First-principles data

Compound; Symmetry; Case; Method; Remark; Result; experiment
NaPbCl3; Pm; -; mBJ; doubtful; directional harmonic mean hole mass ⟨1/mh*⟩⁻¹ 2.063 m_e; -
La2Ag4ZnIn3; Amm2; applied [100]–[010] shear of +4.5%; DFT-r2SCAN; doubtful; N(E) within ~0.2 eV of EF 0.602 states/eV per atom; -
Sc2CrS4; C2/m; -; DFT-PBEsol; -; "polycrystalline longitudinal sound velocity 5.747 km/s; S-wave velocity of the polycrystalline material 3.627 km/s; ΘD (elastic) 453.6 K"; -
InS; Pnnm; under biaxial strain of +1% in the (001) plane; MACE-MPA-0 (machine-learned potential); -; volume 25.3 A^3/atom; unstrained InS (Pnnm): volume 23.29 Å³/atom (diffraction)
SnGe2STe2; P3m1; at p = 2 GPa; r2SCAN-L; -; volume 26.1 A^3/atom; -
MgSnSe2; R-3m; at p = 2 GPa; DFT-HSE06; -; volume 23.2 A^3/atom; -
K2BaO2; P-3m1; -; DFT-PBEsol; -; volume 21.2 A^3/atom; -
SrCd2AgZn; Fmm2; -; DFT-HSE06; -; "N(E) within ~0.4 eV of EF 0.459 states/eV per atom; highest zone-center phonon frequency of the computed cell 171.7 cm^-1"; -
BeZnGeSiAs4; I-4; -; DFT-HSE06; -; ΘD (elastic) 398.0 K; -
HfIrSn; F-43m; -; DFT-r2SCAN; -; volume 21.1 A^3/atom; -
IrW3O8; Immm; -; TM; -; calculated Eg 0.00 eV; -
BiAlO3; R-3; in the BiGaO3 lattice; HSE06+D3(BJ); without LO-TO splitting; highest optical phonon frequency at Γ 726 cm^-1; -
black phosphorus (P); -; applied [100]–[001] shear of +4.5%; rVV10; -; min. optical phonon freq. at Γ (imag. as negative) 128.7 cm^-1; -
Ba4SrAu2S2O6; C2/m; -; DFT-PBEsol; -; highest zone-center phonon frequency of the computed cell 521.3 cm^-1; -
La3ZnCd2; P4/mmm; -; DFT (LDA); -; N(E) within ~0.2 eV of EF 0.969 states/eV per atom; -
Na2In3Br2Cl3; Cm; -; r2SCANh+SOC; doubtful: it includes the strain energy of another functional's geometry; E_mix (ref. Na2In3Br5 and Na2In3Cl5, both C2/m) 0.794 meV per atom; -
CdVO3; Cmcm; -; DFT-r2SCAN; without LO-TO splitting; highest optical phonon frequency at Γ 959 cm^-1; -
EuGe2-type BaSi2; -; -; DFT-PBEsol; -; volume 24.6 A^3/atom; volume 25.20 Å³/atom (diffraction)
MgZnGeO4; Imma; -; DFT-PBEsol; -; "min. optical phonon freq. at Γ (imag. as negative) 144.8 cm^-1; average high-frequency dielectric constant 3.947; mean κ_lat (T = 300 K) 16.21 W/m-K; average lattice thermal conductivity of the isotopically pure crystal at room temperature 16.64 W/m-K; n∞ (orientational average) 1.987"; -
AuGaSe2; I-42d; -; DFT-r2SCAN; -; "crystal density 7.184 g/cm^3; average nearest-neighbor distance ⟨dNN⟩ 2.479 angstrom; cell length a 5.914 angstrom; c 11.22 angstrom; mean bond length between the Au site and its 4 nearest neighbours 2.605 angstrom"; -
SrPb2O2Br2; C2/m; -; r2SCAN+rVV10; -; calculated Eg (direct) 2.823 eV; -
27R-SiC; -; +3% [1-100] uniaxial strain; SOGGA; -; calculated Eg (direct) 2.882 eV; unstrained SiC (3C, F-43m): smallest direct gap 6.0 eV (298 K)
YLaAgCu; F-43m; -; DFT-HSE06; -; calculated Eg 0.00 eV; -
Nb3WO8; Pm-3m; +1.6% [111] uniaxial strain; PBEsol+DMFT; -; "largest local d moment surviving at long times in the paramagnet 1.432 μ_B; largest equal-time local magnetic moment of any d shell 1.883 μ_B; mass enhancement factor 3.354"; -